DFT results

| Compound | Space group | expt. | Functional | Remark | Result |
|---|---|---|---|---|---|
| Ni2SiO4 | Fd-3m | C44 106 GPa (spinel, single crystal, 298 K) | BEEF-vdW | - | elastic constant C33 306 GPa; elastic constant C44 84.4 GPa; elastic constant C66 84.4 GPa |
| Rb2AgVS4 | Fddd | volume 28.16 Å³/atom (diffraction) | HSE06+D3 | - | volume 26.2 Å³ per atom |
| Ag3VO4 | C2/c | a = 10.176, b = 4.978, c = 10.214 Å (single crystal, 100 K, single-crystal X-ray diffraction, on the paper's own axes) | PBE+D3 | - | lattice constant a 9.974 Å; lattice constant b 5.034 Å; lattice constant c 10.166 Å; cell angle β 115.38 degrees |
| barium nickel tantalate | P-3m1 | - | HSEsol | - | formation energy -3.02 eV per atom |
| beta-Bi2Mo2O9 | - | volume 14.81 Å³/atom (diffraction) | r²SCAN+rVV10 | - | volume 14.5 Å³ per atom |
| zinc blende boron arsenide | - | - | revPBE+D3 | - | formation energy -0.06 eV per atom |
| CeIr2 | Fd-3m | - | BEEF-vdW, with its ensemble's spread | - | formation energy -0.79 eV per atom |
| cubic yttria | Ia-3 | optical gap 5.61 eV (polycrystal, Tauc analysis of the UV absorption edge) | HSE06 | - | calculated least direct gap 5.70 eV |
| wurtzite copper hydride | - | a = 2.893, c = 4.614 Å (wurtzite) | vdW-DF2 | - | lattice constant a 2.953 Å; lattice constant c 4.826 Å |
| β-sodium ferrite | - | formation enthalpy -698.3 kJ/mol (orthorhombic, 298 K) | rVV10 | - | formation energy -1.66 eV per atom |
| marcasite-type osmium diphosphide | - | volume 14.45 Å³/atom (120 K, diffraction) | AM05 | - | volume 14.4 Å³ per atom |
| Ta5Ge3 | I4/mcm | - | LDA | - | formation energy -0.43 eV per atom |
| L12 TiRh3 | - | a = 3.845 Å (AuCu3 type) | B3LYP | - | lattice constant a 3.856 Å |
| perovskite YTiO3 | Pnma | - | SCAN | - | elastic constant C33 293 GPa; elastic constant C44 78.3 GPa; elastic constant C66 100 GPa |
| orthorhombic gadolinium aluminate | - | a = 5.305, b = 7.449, c = 5.254 Å (295 K, diffraction, on the paper's own axes) | vdW-DF2 | - | lattice constant a 5.447 Å; lattice constant b 7.618 Å; lattice constant c 5.363 Å |
| cesium thiocyanate | Pnma | volume 26.31 Å³/atom (diffraction) | r²SCANh | - | volume 26.7 Å³ per atom |
| potassium magnesium carbonate | R-3m | - | vdW-DF3-opt2 | - | volume 11.9 Å³ per atom |
| rock-salt SrTe | Fm-3m | - | BEEF-vdW | - | elastic constant C33 71.0 GPa; elastic constant C44 15.1 GPa; elastic constant C66 15.1 GPa |
| NaCl-type potassium bromide | - | a = 6.58 Å (rock-salt, powder X-ray diffraction) | RPBE | - | lattice constant a 6.924 Å |
| A15 Nb3Ir | - | volume 16.92 Å³/atom (diffraction) | BLYP | - | volume 17.9 Å³ per atom |
| α-thallium | - | C33 52.8 GPa (single crystal, 300 K, ultrasonic pulse-echo), C44 7.2 GPa (hexagonal, single crystal, 298 K), C66 2.7 GPa (hexagonal, single crystal, 298 K) | vdW-DF-cx | - | elastic constant C33 60.6 GPa; elastic constant C44 8.8 GPa; elastic constant C66 4.0 GPa |
| LuCo3 | R-3m | - | AM05 | - | volume 13.4 Å³ per atom |
| ErPO4 | I41/amd | highest zone-centre phonon 1058 cm⁻¹ (295 K, micro-Raman) | vdW-DF2 | without LO-TO splitting | highest zone-center phonon frequency 968 cm⁻¹ |
| pyrochlore neodymium zirconate | - | - | revPBE | the highest of several | LO phonon at Γ 629 cm⁻¹ |